Calculated properties

According to DFT (LDA), tetragonal Sc<sub>2</sub>GaN<sub>3</sub> (space group I4/mmm, tetragonal) (on the lattice of Sc2InN3) (remark: without LO-TO splitting) has a highest phonon wavenumber at q = 0 (without LO–TO splitting) of 578 1/cm.
According to DFT-PBEsol, rhombohedral PbZnS<sub>2</sub> (space group R-3m, rhombohedral) (remark: without LO-TO splitting) has a highest phonon wavenumber at q = 0 (without LO–TO splitting) of 269 1/cm.
According to DFT-PBE, beta-cobalt aluminide (-1% uniaxial strain along [111]) (remark: without LO-TO splitting) has a highest phonon wavenumber at q = 0 (without LO–TO splitting) of 343 1/cm.
At the MACE-MPA-0 (machine-learned potential) level, SnSiC2 (space group P-4m2) (remark: without LO-TO splitting) shows a highest phonon wavenumber at q = 0 (without LO–TO splitting) of 637 1/cm.
According to DFT-r2SCAN, NaCl (table salt) (remark: doubtful; without LO-TO splitting) has a highest phonon wavenumber at q = 0 (without LO–TO splitting) of 192 1/cm. In the lab, NaCl (Fm-3m) shows a highest zone-centre phonon of 164 cm⁻¹ (film, far-infrared transmission).
According to DFT (LDA), hexagonal InS (indium monosulfide) (space group P-6m2, hexagonal) (-1.5% biaxial strain in the (0001) plane) (remark: without LO-TO splitting) has a highest phonon wavenumber at q = 0 (without LO–TO splitting) of 309 1/cm. As measured, unstrained InS (Pnnm) has a highest zone-centre phonon of 317.6 cm⁻¹ (single crystal, 300 K, Raman scattering).
At the DFT-PBEsol level, cubic PdFe (space group Pm-3m, cubic) (on the lattice of CoFe) (remark: without LO-TO splitting) shows a highest phonon wavenumber at q = 0 (without LO–TO splitting) of 279 1/cm.
At the DFT-r2SCAN level, KCdI3 (space group Pm-3m) (at 8 GPa) (remark: without LO-TO splitting) shows a highest phonon wavenumber at q = 0 (without LO–TO splitting) of 205 1/cm.
According to MACE-MPA-0 (machine-learned potential), SrTi3O6 (space group P4/mmm) (remark: without LO-TO splitting) has a highest phonon wavenumber at q = 0 (without LO–TO splitting) of 722 1/cm.
According to SevenNet-0 (machine-learned potential), cubic MgPd (space group Pm-3m, cubic) (on the lattice of MgAg) (remark: without LO-TO splitting) has a highest phonon wavenumber at q = 0 (without LO–TO splitting) of 137 1/cm.
According to DFT (LDA), cubic Cd<sub>2</sub>YNbO<sub>6</sub> (space group Fm-3m, cubic) (remark: without LO-TO splitting) has a highest phonon wavenumber at q = 0 (without LO–TO splitting) of 914 1/cm.
According to SevenNet-0 (machine-learned potential), rhombohedral BiRuAl<sub>2</sub>O<sub>6</sub> (space group R3, rhombohedral) (remark: without LO-TO splitting) has a highest phonon wavenumber at q = 0 (without LO–TO splitting) of 635 1/cm.
At the CHGNet 0.3.0 (machine-learned potential) level, wurtzite aluminum arsenide (remark: without LO-TO splitting) shows a highest phonon wavenumber at q = 0 (without LO–TO splitting) of 202 1/cm. Experiment gives AlAs (zinc blende, F-43m) a highest zone-centre phonon of 363 cm⁻¹ (Raman).
According to PET-MAD-S 1.6 (machine-learned potential), trigonal SbBP<sub>2</sub> (space group P3m1, trigonal) (remark: without LO-TO splitting) has a highest phonon wavenumber at q = 0 (without LO–TO splitting) of 647 1/cm.
According to DFT-PBEsol, tetragonal Ba<sub>5</sub>Cl<sub>2</sub>Br<sub>8</sub> (space group P4/n, tetragonal) (remark: without LO-TO splitting) has a highest phonon wavenumber at q = 0 (without LO–TO splitting) of 183 1/cm.
At the GFN1-xTB (tight binding) level, a sheet of WMoSe4 (+2.25% uniaxial strain in its plane, at right angles to a shortest lattice vector) (remark: without LO-TO splitting) shows a highest phonon wavenumber at q = 0 (without LO–TO splitting) of 305 1/cm.
At the PET-OMAD-S (machine-learned potential) level, trigonal Ge<sub>2</sub>C (space group P-3m1, trigonal) (remark: without LO-TO splitting) shows a highest phonon wavenumber at q = 0 (without LO–TO splitting) of 655 1/cm.
According to r2SCAN+SOC, rhombohedral Al<sub>4</sub>P<sub>2</sub>AsSb (space group R3m, rhombohedral) (remark: without LO-TO splitting) has a highest phonon wavenumber at q = 0 (without LO–TO splitting) of 452 1/cm.
At the PET-MAD-S 1.6 (machine-learned potential) level, monoclinic Au<sub>4</sub>N<sub>3</sub>Cl<sub>3</sub> (space group C2, monoclinic) (remark: without LO-TO splitting) shows a highest phonon wavenumber at q = 0 (without LO–TO splitting) of 646 1/cm.
At the DFT-PBEsol level, monoclinic B<sub>4</sub>P<sub>2</sub>AsSb (space group Cm, monoclinic) (remark: without LO-TO splitting) shows a highest phonon wavenumber at q = 0 (without LO–TO splitting) of 768 1/cm.
According to GFN1-xTB (tight binding), a sheet of WSSe (+1.5% biaxial strain in its plane) (remark: without LO-TO splitting) has a highest phonon wavenumber at q = 0 (without LO–TO splitting) of 414 1/cm.
According to GFN1-xTB (tight binding), hexagonal diamond tin (space group P6<sub>3</sub>/mmc, hexagonal) (-2% biaxial strain in the (11-20) plane) (remark: without LO-TO splitting) has a highest phonon wavenumber at q = 0 (without LO–TO splitting) of 228 1/cm. Measurements on unstrained Sn (β-Sn, I41/amd) find a highest zone-centre phonon of 132.5 cm⁻¹ (Γ5 mode, neutron scattering).
At the DFT-PBEsol level, cubic ScInO<sub>3</sub> (space group Pm-3m, cubic) (remark: without LO-TO splitting) shows a highest phonon wavenumber at q = 0 (without LO–TO splitting) of 688 1/cm.
At the DFT (LDA) level, zinc-blende aluminum nitride (remark: without LO-TO splitting) shows a highest phonon wavenumber at q = 0 (without LO–TO splitting) of 666 1/cm. In experiments on AlN (F-43m), the highest zone-centre phonon is 646 cm⁻¹ (film, infrared spectroscopic ellipsometry).